DFT results

rev-vdW-DF2 run on trigonal Ge2BiGaTe5 in P3m1, trigonal finished: E_form = -0.14 eV per atom
HSE03 run on cubic Co2CaO4 in Fd-3m, cubic finished: theoretical smallest direct gap = 3.980 eV
DFT (LDA) run on cubic TlSe in Pm-3m, cubic finished: volume per atom = 23.5 Å³ per atom; vs experimental value: TlSe (I4/mcm): volume 28.02 Å³/atom (diffraction)
DFT (PBE) run on rhombohedral HfBi2BaO6 in R32, rhombohedral finished: E_form = -1.93 eV per atom
PBE+D3 run on B4 MgO, biaxially strained by +2.25% in the (0001) plane, cell otherwise fixed finished: theoretical band gap = 2.82 eV; vs experimental value: unstrained MgO (rocksalt, Fm-3m): band gap 7.67 eV (direct)
DFT (PBE) run on HfSTe, free-standing 2D crystal, in-plane εxx = εyy = +2% finished: ionization potential (IP) = 4.76 eV
HSE06@PBE run on Tl2InGaSe4 in I-42m, +3% uniaxial strain along [001] finished: theoretical smallest direct gap = 1.266 eV
PET-OMat-S (machine-learned potential) run on monoclinic Sn4Si4C5Ge3 in Pm, monoclinic finished: volume per atom = 17.3 Å³ per atom